LDA gives baddeleyite-type TiO₂ (No. 14) (at 16 GPa) an electron effective mass m* of 1.40 m_0. As measured, TiO2 (anatase, I41/amd) at ambient pressure has an electron mass of 1 m_e (single crystal).
PBEsol gives rhombohedral SnZrS₂ (No. 166) (at 1 GPa) a dilatation ΔV/V of -1.922 %.
SCAN predicts that tetragonal Mg₂Co₃Pd₃C₂ (No. 115) (remark: doubtful: a missing or small moment may come from starting with too little spin, or none) has a D(E) averaged from about 0.2 eV below to about 0.2 eV above EF of 0.542 states/eV per atom.
r²SCAN+SOC predicts that orthorhombic SrBiO₂I (No. 63) has a cell volume per atom of 23 Å³/atom. Experimentally, it has a volume of 22.80 Å³/atom (diffraction).
PBEsol gives hexagonal BaTiO₃ (No. 194) a theoretical lowest direct bandgap of 1.753 eV. Experimentally, BaTiO3 (tetragonal, P4mm) has a smallest direct gap of 3.05 eV (single crystal, 298 K, from k^2 extrapolation, optical absorption edge).
PET-OMat-S (machine-learned potential) predicts that orthorhombic Co₂FeAl (No. 65) has a cell volume per atom of 12 Å³/atom.
PBEsol gives trigonal PbSi₄C₅ (No. 156) (remark: doubtful: it includes the strain energy of another functional's geometry) an E_f of 0.2 eV atom⁻¹.
LDA gives arsenopyrite FeAsS (+1% biaxial strain in the (100) plane) a reciprocal of the direction-averaged inverse hole effective mass of 1.662 m_0.
SevenNet-0 (machine-learned potential) gives orthorhombic ordered Cd₀.₁Zn₀.₉ (No. 38) (+0.75% biaxial strain in the (001) plane) a cell volume per atom of 16 Å³/atom.
PBEsol+D3(BJ) gives tetragonal Bi₂MgSnO₆ (No. 123) (remark: doubtful: the gap is so narrow that the bands may be inverted) an electron effective mass m* of 0.17 m_0.
PBEsol gives marcasite-type RuP₂ (No. 58) an E_f of -0.7 eV atom⁻¹.
PW91 predicts that AgIn5S8 (F-43m) (-1% biaxial strain in the (001) plane) has a cell volume per atom of 24 Å³/atom.
LAK gives Nb3AsP2 (Cm) (+4.5% biaxial strain in the (001) plane, other dimensions held) a D(E) averaged from about 0.4 eV below to about 0.4 eV above EF of 0.256 states/eV per atom.
PBE+D3(BJ) predicts that Hf5S6Se4 (P3m1) (+2% biaxial strain in the (0001) plane, other dimensions held) has a ⟨dNN⟩ of 2.600 Å, a minimum first-shell coordination distance d_min of S of 2.553 Å and a distance from sulfur to the furthest atom in its first coordination sphere of 2.568 Å.
PBE predicts that hexagonal MnCoSn (No. 194) has a D(E) averaged from about 0.2 eV below to about 0.2 eV above EF of 0.766 states/eV per atom, a spin polarization P close to the Fermi level of -19.03 % and a maximum spin magnetic moment on a single atom of 2.946 Bohr magnetons.
r²SCAN predicts that orthorhombic Ca₄Mn₂O₇ (No. 64) has a maximum spin magnetic moment on a single atom of 3.520 Bohr magnetons.
PET-OMat-S (machine-learned potential) gives cubic ordered KTa₀.₅Nb₀.₅O₃ (No. 225) (-1.6% biaxial strain in the (001) plane) a cell volume per atom of 13 Å³/atom.
PET-OMat-S (machine-learned potential) gives orthorhombic ordered Co₂Hf₀.₅Zr₀.₅Si₂ (No. 65) (+3% biaxial strain in the (001) plane) a strain energy of 25.79 meV atom⁻¹ and a direction-averaged in-plane stress σip (positive for tension) of 9.793 GPa.
PW91 predicts that rhombohedral ordered Sn₀.₅Ge₀.₅Se₀.₅Te₀.₅ (No. 160) (remark: doubtful: it includes the strain energy of another functional's geometry) has an E_f of -0.3 eV atom⁻¹.
r²SCAN gives Mg2Si (Fm-3m) (remark: without LO-TO splitting) a highest-frequency Γ mode without LO–TO splitting of 286 cm^-1. In the lab, it shows a highest zone-centre phonon of 266.9 cm⁻¹ (300 K, infrared-active TO mode).
PBE gives Li4CoF7 (F-43m) (+1.5% biaxial strain in the (001) plane) (remark: doubtful) a net magnetic moment μ of 0.3 μ_B/atom.
r²SCAN predicts that tetragonal KLaTi₂O₆ (No. 123) has a theoretical lowest direct bandgap of 2.557 eV.
PBE+D3(BJ) predicts that FeTaP2Cl2 (P-6m2) has an E_f of -0.4 eV atom⁻¹.
HSE06@PBE gives Ge2Bi2Te5 (Cm) (+1.5% uniaxial strain along [100]) a theoretical band gap Eg of 0.5 eV.
LDA predicts that an isolated sheet of TiSnSe₄ (-1.5% biaxial strain in its plane) (remark: without LO-TO splitting) has a highest-frequency Γ mode without LO–TO splitting of 282 cm^-1.
PBE gives rhombohedral ordered NiGe₀.₂₅Si₀.₇₅ (No. 146) a cell volume per atom of 12 Å³/atom.
PBE predicts that tetragonal PbSrZr₂O₆ (No. 123) (at 6 GPa) has a cell parameter a of 4.128 Å, a lattice constant c of 8.261 Å, a D_calc of 6.762 g cm⁻³, a ⟨dNN⟩ of 2.230 Å, a minimum first-shell coordination distance d_min of Zr of 2.057 Å and a distance from zirconium to the furthest atom in its first coordination sphere of 2.074 Å.
PBE gives hexagonal HfMn₆Sn₄Ge₂ (No. 191) a D_calc of 8.956 g cm⁻³, a ⟨dNN⟩ of 2.624 Å, a cell parameter a of 5.282 Å, a lattice constant c of 8.657 Å and a Hf-site bond length averaged over the 20 nearest neighbours of 3.190 Å.
PBEsol gives bcc W a D(E) averaged from about 0.2 eV below to about 0.2 eV above EF of 0.460 states/eV per atom, a mean Fermi velocity ⟨vF⟩ of 8.081 10⁵ m/s, a Voigt–Reuss–Hill shear modulus of 158.6 GPa, an isotropic Young's modulus in the Voigt–Reuss–Hill (VRH) scheme of 409.6 GPa, an elastic constant C11 of 552.1 GPa and an elastic constant C12 of 214.1 GPa. Experiment gives it a shear modulus of 160 GPa (298 K, annealed), a Young's modulus of 415 GPa (bcc), a C11 of 515 GPa (bcc, 298 K) and a C12 of 204.5 GPa (single crystal, 300 K, adiabatic).
PBE gives tetragonal Li₃In (No. 139) a cell volume per atom of 19 Å³/atom.
PET-OMat-S (machine-learned potential) predicts that rhombohedral ordered Mg₀.₅Zn₀.₅Ga₀.₅Al₁.₅O₄ (No. 160) (-0.8% biaxial strain in the (0001) plane) has a strain energy of 1.619 meV atom⁻¹ and a direction-averaged in-plane stress σip (positive for tension) of -3.240 GPa.
r²SCAN predicts that B2 ZnAu (Pm-3m) has a cell volume per atom of 16 Å³/atom. Experiment gives it a volume of 15.48 Å³/atom (diffraction).